Compound & Symmetry & System & Method & Remark & Result & observed \\
\hline
Co₃Pt₂Cu₃ & P-4m2 & - & EAM (force field) & - & bulk modulus 177 GPa & - \\
ordered Zr₀.₅Ti₀.₅C (010) & Pmmn & 4.5 Å thick layer & MACE-MPA-0 (machine-learned potential) & - & specific surface energy 2.03 J/m^2 & - \\
BaPbSn2F8 & C2/m & sheet, 1 layer & HSE06@PBE & - & ionization potential 6.85 eV & - \\
skutterudite LaOs₄As₁₂ & - & - & PBE & - & density of states N(E) averaged over approximately EF ± 0.4 eV 0.304 states/eV per atom & - \\
hexagonal-diamond Ge (10-11) & P6₃/mmc & 7.7 Å thick hydrogen-passivated film & LDA & - & electron affinity χ 3.73 eV & - \\
TiNb₄AlC₂ & P-6m2 & - & PET-OMAD-S (machine-learned potential) & - & bulk modulus 158 GPa & - \\
zinc-blende SnC & F-43m & - & HSEsol & - & calculated band gap 1.45 eV & - \\
Co₂NiRuSi₈ & Pmm2 & - & MACE-MPA-0 (machine-learned potential) & - & mean atomic volume 13.6 A^3/atom & - \\
Mn₃SnN & R-3m & O-for-N substitution (ON), 1 out of 6 & r2SCAN & - & density of states N(E) averaged over approximately EF ± 0.4 eV 0.410 states/eV per atom; total magnetic moment per cell 0.000 Bohr magnetons; maximum local spin moment 3.377 Bohr magnetons & - \\
Tl₂TiF₆ & P-3m1 & - & SevenNet-0 (machine-learned potential) & - & mean atomic volume 17.5 A^3/atom & - \\
TiVGe2Si2 & F222 & (110) surface, 8.4 Å film & r2SCAN & - & vacuum work function 4.14 eV & - \\
Mo4STe7 & Pm & - & PBE+D3(BJ) & - & length of lattice vector a 6.222 Å; lattice constant b 3.407 Å; unit-cell parameter c 13.18 Å; density 7.790 g cm⁻³; mean nearest-neighbour distance 2.663 Å; β angle of the conventional unit cell 92.81 ° & - \\
NaNbCl₆ & P2₁/c & two-dimensional crystal, 2 layers thick & LDA & - & electron affinity χ 5.60 eV & - \\
ordered Ge₀.₁Si₀.₉ & R3m & - & r2SCAN & doubtful: it includes the strain energy of another functional's geometry & E_form 0.01 eV/atom & - \\
AuSbTe2 & R3m & Pb substituting for Au, 1 in 7 & PBE+D3(BJ) & doubtful & ΔE_sub 0.05 eV & - \\
MoRuN₂ (11-20) & P6₃/mmc & 5.8 Å thick layer & PW91 & - & density of states N(E) averaged over approximately EF ± 0.2 eV 0.628 states/eV per atom & - \\
Zr2Ag & - & (001) film, about 12 Å thick & PBEsol & - & vacuum work function 3.84 eV & - \\
Sc₄AlInN₆ & C2/m & neutral missing Sc atom (VSc) (site 2 of 2), calculated in a cell of 48 atoms & LDA & - & calculated largest Eg near the Fermi energy 1.216 eV; calculated energy gap between occupied and unoccupied states 0.000 eV & - \\
ZrTi₂N₃ (110) & I4/mmm & 6.5 Å thick layer & LDA & doubtful: it includes the strain energy of another functional's geometry & specific surface energy 1.68 J/m^2 & - \\
Hf2ZrS4Te2 & - & neutral Te-on-Hf antisite in a sheet, 36-atom cell & r2SCAN & - & electron affinity χ 4.89 eV & - \\
FeNiB₂ (010) & Amm2 & 8.7 Å thick layer & PET-OMat-S (machine-learned potential) & - & specific surface energy 2.84 J/m^2 & - \\
ZnGeCS & I212121 & Sb substituting for S, 1 in 8 & vdW-DF & - & calculated energy gap between occupied and unoccupied states 0.000 eV & - \\
AlInGa₂O₆ & R3 & - & PBEsol & - & E_form -2.13 eV/atom & - \\
α-cristobalite SiO2 & P41212 & - & HSE06@PBE & - & calculated direct band gap 7.628 eV & SiO2 (P42/mnm): optical gap = 8.75 eV (single crystal, 290 K, optical absorption threshold) \\